First-principles data

Q: What does r2SCAN+D4 give for orthorhombic Li2MgCl2Br2 in Cmmm, No. 65 (remark: doubtful)?
A: The hole eff. mass (directional harmonic avg.) is 0.907 m_e.

Q: What does r2SCAN give for rhombohedral Cs2RbRhF6 in R-3, No. 148 (applied [11-20]–[0001] shear of +2.25%) (remark: doubtful: this method may have relaxed the cell to another structure than the given one)?
A: The static k value is 7.3.

Task: estimate the PBEsol result for triclinic CdSc2SeTe3 in P1, No. 1.
Answer: B_0 20 GPa

Q: What does LAK give for hexagonal Zr2CAs in P6_3/mmc, No. 194?
A: The DOS near E_F (about ±0.2 eV) is 0.468 states/eV per atom.

Task: estimate the HSE12s+SOC result for tetragonal Ni4AuGa3 in P4/mmm, No. 123.
Answer: calculated energy gap 0.00 eV

Q: What does PBEsol give for tetragonal HfFeGa5 in P4/mmm, No. 123 (remark: without LO-TO splitting)?
A: The highest-frequency Γ mode without LO–TO splitting is 303 cm-1.

Q: What does PBEsol give for orthorhombic Hf4CN3 in Cmmm, No. 65 (using the Ti4CN3 cell parameters)?
A: The room-temperature resistivity is 6.0 μΩ cm.

Task: estimate the MACE-MPA-0 (machine-learned potential) result for In3BNP3 in Cm.
Answer: atomic volume 20.2 Å3/atom

Q: What does AM05 give for SnSiS4 in I-4?
A: The hole eff. mass (directional harmonic avg.) is 0.898 m_e.

Task: estimate the LDA result for Fe2GaV in Fm-3m.
Answer: DOS near E_F (about ±0.2 eV) 0.158 states/eV per atom and Fermi velocity averaged over the Fermi surface 2.323 10⁵ m/s

Task: estimate the HSE06 result for orthorhombic YSc2GaN4 in Pmmm, No. 47 (using the YSc2InN4 cell parameters).
Answer: calculated energy gap 1.64 eV

Q: What does AK13 give for RbMgCl3 in Pm-3m (+0.5% biaxial strain in the (110) plane)?
A: The one-third of the trace of the high-frequency dielectric tensor is 2.374 and the isotropically averaged refractive index n(λ → ∞) is 1.541.

Task: estimate the r2SCAN result for trigonal Zn2Ga2Sn in P-3m1, No. 164 (using the Au2Ga2Sn cell parameters).
Answer: out-of-plane (c-axis) ρλ product 6.232 10⁻¹⁶ Ω m²

Task: estimate the r2SCAN result for trigonal LiZrSe2 in P-3m1, No. 164 (-1.5% [0001] uniaxial strain).
Answer: atomic volume 20.0 Å3/atom

Q: What does HSE06 give for rhombohedral CdHgMg5S7 in R3m, No. 160?
A: The calculated E_g (direct) is 2.303 eV.

Q: What does revTPSS give for rhombohedral MgCN2 in R-3m, No. 166?
A: The atomic volume is 11.0 Å3/atom.

Q: What does PBEsol give for monoclinic CaZn4O5 in C2/m, No. 12?
A: The min. optical phonon freq. at Γ (imag. as negative) is 104.3 cm-1, the one-third of the trace of the high-frequency dielectric tensor is 5.154 and the isotropically averaged refractive index n(λ → ∞) is 2.270.

Task: estimate the PBEsol result for tetragonal SrPb2Bi in P4/mmm, No. 123 ((110) plane strained biaxially by +0.8%).
Answer: (110) out-of-plane strain -0.512 %

Q: What does HISS give for HfGeSe in P4/nmm?
A: The atomic volume is 18.6 Å3/atom.
In experiments on it, the volume is 18.61 Å³/atom (diffraction).

Task: estimate the SevenNet-0 (machine-learned potential) result for Mn3FeAl4 in P4/mmm (-1.5% biaxial strain in the (110) plane).
Answer: energy difference ΔE with respect to the unstrained lattice 5.328 meV/atom and mean in-plane stress σ_∥ (positive = tensile) -4.749 GPa

Q: What does optB88-vdW give for MgCdZn2Te4 in Amm2?
A: The conduction-band effective mass is 0.07 m_e.

Task: estimate the r2SCAN+rVV10 result for orthorhombic SnO in Pmn2_1, No. 31 ((001) plane strained biaxially by +2%) (remark: doubtful).
Answer: c lattice constant 3.883 Å

Task: estimate the PBEsol result for cubic Ge3Pb5 in P-43m, No. 215.
Answer: atomic volume 33.8 Å3/atom

Q: What does r2SCAN+SOC give for cubic ScAu4Sn in F-43m, No. 216?
A: The formation enthalpy is -0.26 eV/atom.